Computed values

MoVTaO8 in #8, at 2.5 GPa by r2SCAN meta-GGA → maximum first-shell bond length around oxygen 2.102 angstrom, ΔV/V -1.625 %
SnTaBa2O6 in #123, +4.5% biaxial strain in the (001) plane by DFT (PBEsol) → cell volume per atom 15 Å³/atom
PdNi3Mn4 in #229, +2% biaxial strain in the (111) plane by DFT-LDA → calculated band gap 0.0 eV
InGdN2 in #166, +2% biaxial strain in the (0001) plane by DFT (PBE) → cell volume per atom 15 Å³/atom
A15 AuTa3 by optB86b-vdW → cell volume per atom 18 Å³/atom [experiment: volume = 17.78 Å³/atom (diffraction)]
GaInHgTe4 in #82, +0.75% biaxial strain in the (001) plane by r2SCAN meta-GGA → frequency of the lowest Γ-point optical mode (negative values denote imaginary frequencies) 38.97 cm⁻¹
TiGeO4 in P-421m, -1.5% biaxial strain in the (001) plane by rigid-ion Morse (force field) → cell volume per atom 10 Å³/atom
Zn2MgTe3 in #115, +2.25% shear strain between [100] and [001] by HSE06@PBE → calculated Eg (direct) 2.354 eV